Compound  Symmetry  Method  Result  experiment
BiSrK  Pnma, orthorhombic  r2SCAN+rVV10  volume 41.0 Å³ per atom  -
PtNiGe  P6̄2m, hexagonal  r²SCAN  density 13.35 g/cm³; energy above competing phases 29 meV/atom; cohesive energy 5.08 eV/atom; states at Fermi level 0.25 per eV per atom  -
IrLu₂Ge₂  C2/m, monoclinic  r²SCAN  density 11.69 g/cm³; energy above competing phases -6 meV/atom; cohesive energy 5.68 eV/atom; states at Fermi level 0.36 per eV per atom  -
Nb₂CsO₄  Pmm2, orthorhombic  PBEsol  net moment 0.00 μB per atom  -
BeSO₄  Cc, monoclinic  PBE0  computed band gap 9.62 eV  -
Li₂CsBP₂  I4/mmm, tetragonal  HSE06  computed band gap 2.45 eV  -
L21 GaCoFe₂  Fm3̄m, cubic  PBE  density 8.32 g/cm³; energy above competing phases 136 meV/atom; cohesive energy 4.41 eV/atom; states at Fermi level 1.10 per eV per atom  -
Sn₃CuY₄  I4̄2m, tetragonal  r²SCAN  density 6.27 g/cm³; energy above competing phases 261 meV/atom; cohesive energy 4.31 eV/atom; states at Fermi level 0.66 per eV per atom  -
Nb₂Ti₅B₁₂  Immm, orthorhombic  r²SCAN  density 5.30 g/cm³; energy above competing phases 12 meV/atom; cohesive energy 6.87 eV/atom; states at Fermi level 0.15 per eV per atom  -
Cu2MgSe2  P-3m1  r2SCANh  energy of formation -0.68 eV per atom  -
NiMgCaH₄  P2₁3, cubic  r2SCAN+rVV10  density 2.85 g/cm³; energy above competing phases -22 meV/atom; cohesive energy 3.09 eV/atom  -
Ag₃TaBa₂P₄  P4₂/nnm, tetragonal  r²SCAN  net moment 0.00 μB per atom  -
KLa2Pt3As3  P3m1  r²SCAN  volume 23.9 Å³ per atom  -
SnCsCl₃  P3̄m1, trigonal  PBE  volume 44.9 Å³ per atom  SnCsCl3 (Pm-3m): volume 33.35 Å³/atom (diffraction)
Ni3MoO4(TeO3)2  P212121  r2SCAN+U  net moment 0.00 μB per atom  -
Ga₂CaSe₄  Pc, monoclinic  r2SCAN+D3  net moment 0.00 μB per atom  -